DFT results

When the point defect Ir$_\text{Sc}$ in wolframite-type NbScO$_4$ (P2/c) (1/8 substitution) is calculated with r²SCAN, the lattice constant a is 4.800 Å, the lattice constant b is 5.689 Å, the lattice constant c is 5.090 Å, the mean distance from the doped site to its 6 nearest neighbours is 2.055 Å and the change in volume per atom is -0.467 %.
We ran r²SCAN on Al$_3$InSc$_3$N$_7$ (Cm) and found that its lattice constant a is 9.610 Å, its lattice constant b is 4.415 Å and its lattice constant c is 6.860 Å.
When La substituting for Sc (next to 6 C) in ScAl2CNO (R-3m) (1 in 6) is calculated with r²SCAN, the lattice constant a is 3.264 Å, the lattice constant c is 44.99 Å, the mean distance from the doped site to its 6 nearest neighbours is 2.522 Å and the change in volume per atom is 3.704 %.
We ran GGA-PBEsol on the point defect Ge$_\text{In}$ in InCe$_3$C (R-3m) (1/7 substitution) and found that its lattice constant a is 6.919 Å, its lattice constant c is 8.471 Å, its mean distance from the doped site to its 12 nearest neighbours is 3.383 Å and its change in volume per atom is -0.989 %.
We ran r²SCAN on MoNb$_5$ (P4/mmm) and found that its lattice constant a is 3.260 Å and its lattice constant c is 9.896 Å.
We ran r²SCAN on the point defect I$_\text{Te}$ in InZrTe (P4/nmm) (1/8 substitution) and found that its lattice constant a is 4.042 Å, its lattice constant c is 8.978 Å, its mean distance from the doped site to its 5 nearest neighbours is 3.094 Å and its change in volume per atom is 0.437 %.
When Ir$_5$CrSc$_2$B$_2$ (P4/mbm) is calculated with r²SCAN, the lattice constant a is 9.387 Å and the lattice constant c is 3.041 Å. In experiments on it, a = 9.373, c = 3.064 Å (Ti3Co5B2 type, 298 K).
We ran r²SCAN on the point defect Zn$_\text{Ga}$ in GaCo$_7$ (Fm-3m) (1/4 substitution) and found that its lattice constant a is 7.098 Å, its mean distance from the doped site to its 12 nearest neighbours is 2.503 Å and its change in volume per atom is -0.064 %.
We ran r2SCAN+rVV10 on the point defect Al$_\text{V}$ in VMoTe$_4$ (P-3m1) (1/6 substitution) and found that its lattice constant a is 3.590 Å, its lattice constant c is 28.12 Å, its mean distance from the doped site to its 6 nearest neighbours is 2.782 Å and its change in volume per atom is 0.934 %.
We ran r²SCAN on the point defect Ni$_\text{Cu}$ in GaHg$_2$CuTe$_4$ (I-42m) (1/4 substitution) and found that its lattice constant a is 6.281 Å, its lattice constant c is 12.64 Å, its mean distance from the doped site to its 4 nearest neighbours is 2.554 Å and its change in volume per atom is -0.110 %.
We ran r²SCAN on the point defect Bi$_\text{Sn}$ in SnIn$_2$CdAs$_4$ (I-42m) (1/4 substitution) and found that its lattice constant a is 6.150 Å, its lattice constant c is 12.20 Å, its mean distance from the doped site to its 4 nearest neighbours is 2.779 Å and its change in volume per atom is 1.300 %.
When L12 Pt$_3$Cr is calculated with r²SCAN, the lattice constant a is 3.894 Å. In experiments on it, a = 3.873 Å (diffraction).